cubic PbMg4SiO8 [F-43m] by DFT-PBEsol (remark: without LO-TO splitting) => top optical phonon 742 cm-1
AlSi2TaO8 [I-4m2] by SevenNet-l3i5 (machine-learned potential) (remark: without LO-TO splitting) => top optical phonon 1030 cm-1
tetragonal YNaAsBr [P4/mmm] by DFT (r2SCAN) (remark: without LO-TO splitting) => top optical phonon 188 cm-1
orthorhombic BiSrO2I [Cmcm], uniaxial strain ∥ [100]: -1.5%, transverse dimensions constant by DFT-PBEsol (remark: without LO-TO splitting) => top optical phonon 525 cm-1
monoclinic Mn2CuSbSe4 [Cm] by MACE-MPA-0+D3(BJ) (machine-learned potential) (remark: without LO-TO splitting) => top optical phonon 240 cm-1
tetragonal GaScCaC2 [P-4m2] by SevenNet-0 (machine-learned potential) (remark: without LO-TO splitting) => top optical phonon 521 cm-1
rock-salt TiN, +1% strain applied along the [001] axis by MEAM (force field) (remark: without LO-TO splitting) => top optical phonon 470 cm-1
FeSi-type RuSi [P213] by SevenNet-0 (machine-learned potential) (remark: without LO-TO splitting) => top optical phonon 304 cm-1
InAlP2 [P-4m2] by GFN1-xTB (tight binding) (remark: without LO-TO splitting) => top optical phonon 368 cm-1
arsenopyrite (FeAsS), -4.5% (100) biaxial strain by DFT-PBE (remark: doubtful; without LO-TO splitting) => top optical phonon 521 cm-1
L12 MnPt3 [Pm-3m] by DFT-PBEsol (remark: without LO-TO splitting) => top optical phonon 210 cm-1
zinc-blende InAs [F-43m], -2% (001) biaxial strain by DFT-PBEsol (remark: doubtful: the smearing may have much effect on the result; without LO-TO splitting) => top optical phonon 215 cm-1; vs experiment: unstrained InAs (F-43m): highest zone-centre phonon = 217 cm⁻¹ (at room temperature, by Raman scattering)
orthorhombic In4PAs3 [Pmm2], (001)-plane biaxial strain: +3.6%, cell clamped out of plane by PET-OMat-S (machine-learned potential) (remark: without LO-TO splitting) => top optical phonon 260 cm-1
ScGaO3 [R32] by SevenNet-l3i5 (machine-learned potential) (remark: without LO-TO splitting) => top optical phonon 630 cm-1
hexagonal close-packed Ni by DFT (LDA) (remark: without LO-TO splitting) => top optical phonon 319 cm-1
Al2SeS, sheet, +1% in-plane biaxial strain by revPBE (remark: without LO-TO splitting) => top optical phonon 456 cm-1